First-principles data

Mg2Cd2HgTe5 (Imm2) | LDA | theoretical band gap 0.83 eV
Rh2ZnIn (P4/mmm) | HSE03 (remark: without LO-TO splitting) | highest phonon wavenumber at q = 0 (without LO–TO splitting) 211 cm^-1
BaSr2NiO4 (C2/c), at 5 GPa | optB88-vdW | theoretical band gap 0.50 eV
BaCaMg2In2 (P-3m1) | PBEsol | formation energy -0.34 eV atom⁻¹
KGeSb (P3m1) | r2SCAN | direction-averaged hole mass mh (harmonic mean) 0.248 m_0
Cu7In (Fm-3m) | HSE06 | bulk modulus 116 GPa
CaAuSi3 (I4mm) | rev-vdW-DF2 | formation energy -0.33 eV atom⁻¹
ordered Al0.5Ga0.5N (P-4m2), superlattice with 3/3 periodicity | HSE06 | theoretical band gap 3.94 eV
VPd3Cu2 (P4/mmm) | PET-MAD-S 1.6 (machine-learned potential) | Hill shear modulus 67.83 GPa | Young's modulus (Voigt–Reuss–Hill average) 177.3 GPa | C11 251.0 GPa | C12 76.47 GPa | C13 131.0 GPa | C33 200.2 GPa
Ba4SrAu2O8 (I4/mmm) | MACE-MPA-0 (machine-learned potential) | average volume per atom 17.8 Å3/atom
MgZn2S2Se (Imm2) | SCAN+rVV10 | formation energy -1.12 eV atom⁻¹
2H-SiC (P63mc), -0.8% uniaxial strain along [1-100] | PBEsol | E_strained − E_unstrained 1.048 meV atom⁻¹ | σ_uniaxial (tensile > 0) -3.840 GPa
MgYScNi2 (I-4m2), lattice fixed to that of MgYScPt2 | mBEEF | electronic DOS in a window of about ±0.2 eV centered on the Fermi energy 0.852 states/eV per atom
SnS2 (Fd-3m), -3.6% [001] uniaxial strain | PBEsol (remark: without LO-TO splitting) | highest phonon wavenumber at q = 0 (without LO–TO splitting) 320 cm^-1; vs experimental value: unstrained SnS2 (P-3m1): highest zone-centre phonon 339 cm⁻¹ (single crystal, room-temperature far-infrared reflectivity)
ordered AlAs0.25Sb0.75 (P3m1), +3% strain along [0001], no Poisson relaxation | PBEsol | E_strained − E_unstrained 8.669 meV atom⁻¹ | σ_uniaxial (tensile > 0) 3.321 GPa
Tl2MnSnS4 (I-42m) | LDA (remark: doubtful: it includes the strain energy of another functional's geometry) | formation energy -0.45 eV atom⁻¹
MnTiF6 (R-3) | r2SCAN | formation energy -3.42 eV atom⁻¹
RbScO2 (P4/nmm), at 3 GPa | PBEsol | εs 8.2
Ba2Ga2TaNbO10 (P-1), -1.2% equibiaxial strain in (001) | vdW-DF3-opt2 | theoretical Eg^dir 3.295 eV
Nb5Mo3 (P4/mmm) | mBEEF | formation energy -0.12 eV atom⁻¹
B3 MgTe, shear strain of +6.75% between the [001] and [110] directions | HSE06 | theoretical band gap 3.01 eV; vs experimental value: unstrained MgTe (F-43m): band gap 3.5 eV (quoted in the Experimental column of Table 1)
3R-YCuO2 | r2SCAN+D3(BJ)-ATM | average volume per atom 15.2 Å3/atom
RbHgBiCl6 (P312) | PBEsol+D3(BJ) | mean high-frequency relative permittivity 3.244 | long-wavelength index of refraction (isotropic average) 1.801 | signed birefringence (nε − nω) -0.214
Mo7Ir (Pm-3) | PET-MAD-S 1.6 (machine-learned potential) | bulk modulus 215 GPa